DFT results

Na2TaNbO6 [R-3] was studied in DFT (PBE), where its energy of formation equals -2.57 eV per atom.

SnSi3O8 [C2] (-2.4% biaxial strain in the (001) plane) was studied in DFT (PBEsol), where its lattice constant a equals 7.046 Å, its lattice constant b equals 7.009 Å, its lattice constant c equals 7.246 Å, its density equals 3.072 g/cm³, its mean distance to the nearest neighbour equals 1.653 Å and its shortest distance from Sn to its first shell of neighbours equals 1.941 Å.

Y4Cr3B6 (yttrium chromium boride) [R-3m] was studied in DFT (PBE), where its volume equals 13.9 Å³ per atom.

Within DFT (PBEsol), Cr2Hg4As3I3 [Pm] (spins alternating (010) planes) is found to have a density of states within about 0.4 eV of the Fermi level of 0.334 states/eV per atom, a spin polarisation near the Fermi level of 1.49 %, a largest spin moment on one atom of 3.779 μB and an energy relative to the ferromagnetic start of 106.6 meV per Cr atom.

niobium pentoxide (Nb2O5) [Cmmm] (+2% uniaxial strain along [001]) was studied in DFT (PBEsol), where its hole mass (harmonic mean over directions) equals 2.107 m_e, its energy relative to the unstrained cell equals 10.51 meV/atom and its uniaxial stress, positive in tension equals 12.02 GPa.

CdZnS2 [P3m1] (+3% uniaxial strain along [11-20]) was studied in DFT (PBEsol), where its hole mass (harmonic mean over directions) equals 0.364 m_e.

Within DFT (PBE), ordered VSe0.5S0.5 [P-6m2] is found to have an energy of formation of -0.70 eV per atom.

ordered Cd0.25Mg0.25Zn0.5Te [Pmm2] (+4.5% uniaxial strain along [010]) was studied in PBE+D3(BJ), where its volume equals 31.9 Å³ per atom.

A sheet of ordered CdS0.5Se0.5 was studied in DFT (r2SCAN) (remark: doubtful), where its electron affinity equals 4.57 eV.

Within DFT (PBE), K2LiOs2O6 (potassium lithium osmium oxide) [R-3] is found to have an energy of formation of -1.25 eV per atom.

Within PET-MAD-S 1.6 (machine-learned potential), ordered Sn1.5Ge1.5N4 [R3] (-0.8% biaxial strain in the (0001) plane) is found to have a volume of 13.0 Å³ per atom.

MoSSe [P-3m1] was studied in hybrid DFT (HSE06), where its calculated band gap equals 1.08 eV. As measured, MoSSe (P3m1) has a band gap of 1.96 eV (film, 1 layer, 13 K, scanning tunnelling spectroscopy).

Within DFT (PBE), FeB [Cmcm] is found to have a volume of 8.0 Å³ per atom. As measured, FeB (Pnma) has a volume of 8.23 Å³/atom (300 K, diffraction).

Within DFT (PBEsol), GdN [Fm-3m] (-3% biaxial strain in the (001) plane) is found to have a density of 9.966 g/cm³, a mean distance to the nearest neighbour of 2.389 Å, a shortest distance from N to its first shell of neighbours of 2.389 Å, a longest distance from N to its first shell of neighbours of 2.501 Å and a strain normal to the (001) plane of 1.559 %. As measured, unstrained GdN (NaCl type, Fm-3m) has a density of 9.1 g/cm³.

Within MACE-MPA-0 (machine-learned potential), α-ditungsten carbide [P-3m1] (-0.8% biaxial strain in the (0001) plane) is found to have a lowest optical phonon at the zone centre (negative if imaginary) of 82.69 cm⁻¹.

BaCaRuO4 (barium calcium ruthenium oxide) [I4mm] (-3% biaxial strain in the (001) plane, other dimensions held) was studied in AM05, where its calculated band gap equals 0.00 eV.